HSE06@PBE gives a (0001) film of Si3N4 (about 7 Å thick, with As for the outermost N) a calculated bandgap of 1.91 eV.
Experimentally, Bi2Te3 (R-3m) has a band gap of 0.1 eV (film, 2 layers, Scanning tunnelling spectroscopy). PBE+D3(BJ) predicts that a two-dimensional (2D) nanosheet of dibismuth tritelluride (R-3m, #166) (1-layer) has a calculated bandgap of 1.07 eV.
HSE06@PBE predicts that the (010) surface of ZrGeO4 (Cmmm) (10.0 Å film) has a calculated bandgap of 2.55 eV.
HSE06@PBE gives gallium(III) hydride (Fd-3m, #227) a calculated bandgap of 1.11 eV.
In the lab, bulk Sb2SeTe2 (alloy, R-3m) shows a band gap of 0.24 eV (300 K, infrared transmission). GLLB-SC predicts that a two-dimensional (2D) nanosheet of Sb2SeTe2 (R3m, #160) (1-layer) has a calculated bandgap of 1.47 eV.
GGA-PBEsol predicts that the AlGaMgO4(11-20) surface (R3m, #160) (t_film = 7.9 Å) has a calculated bandgap of 2.48 eV.
Experiment gives bulk NbO2 (I41/a) a band gap of 0.88 eV. GGA-PBEsol gives the niobium(IV) oxide(001) surface (C2/m, #12) (t_film = 6.3 Å) a calculated bandgap of 0.00 eV.
When BiInS3 (Pnma) is measured, the band gap is 1.3 eV (film, 500 nm, optical absorption). HSE06@PBE predicts that the (010) surface of BiInS3 (P21/m) (3.9 Å film) has a calculated bandgap of 3.00 eV.
HSE predicts that a two-dimensional (2D) nanosheet of SnGeSSe3 (Pm, #6) (1-layer) has a calculated bandgap of 0.95 eV.
GGA-PBEsol predicts that Na3Y3Se2S4 (P-1, #2) has a calculated bandgap of 1.99 eV.
Measurements on bulk TlCl (cubic, Pm-3m) find a band gap of 3.2 eV. LAK predicts that the thallium monochloride(001) surface (Fm-3m, #225) (t_film = 16.3 Å) has a calculated bandgap of 3.06 eV.
In the lab, bulk GaP (zinc blende, F-43m) shows a band gap of 2.26 eV (indirect). LDA predicts that the cubic gallium monophosphide(110) surface (t_film = 7.7 Å) has a calculated bandgap of 1.07 eV.
GGA-PBE gives ZrVP (Pnma, #62) a calculated bandgap of 0.00 eV.
Experimentally, bulk PbS0.5Se0.5 (alloy, Fm-3m) has a band gap of 0.33 eV (300 K). LAK gives the ordered PbS0.5Se0.5(11-20) surface (R-3m, #166) (t_film = 8.6 Å) a calculated bandgap of 1.67 eV.
As measured, SiO2 (phase not stated) has a band gap of 8.6 eV (bulk). HSE06@PBE gives silicon(IV) oxide (P6_222, #180) a calculated bandgap of 7.45 eV.
LDA gives the (110) surface of ScTaGe4 (F222) (8.9 Å film) a calculated bandgap of 0.00 eV.
Measurements on bulk VO2 (phase not stated) find a band gap of 0.67 eV (semiconducting state, below transition). rev-vdW-DF2 gives a (001) slab of vanadium(IV) oxide(R) (t_film = 5.7 Å) a calculated bandgap of 0.00 eV.
HSE06@PBE gives CaCd2As2 (P-3m1) a calculated bandgap of 0.81 eV.
PBE0@PBE gives SnGeS2Se2 (Pm, #6) a calculated bandgap of 1.59 eV.
HSE06@PBE gives the Li2NbBiO6(11-20) surface (R-3, #148) (t_film = 10.5 Å) a calculated bandgap of 2.19 eV.
GGA-PBEsol predicts that BiInSe2Te (R3m, #160) has a calculated bandgap of 0.38 eV.
HSE06@PBE gives the GaAlPSb(11-20) surface (R3m, #160) (t_film = 8.3 Å) a calculated bandgap of 1.50 eV.
optB86b-vdW gives Hf2TiS6 (C2/m) a calculated bandgap of 0.28 eV.
r2SCAN+rVV10 predicts that BiSb5Te9 (Cm, #8) has a calculated bandgap of 0.33 eV.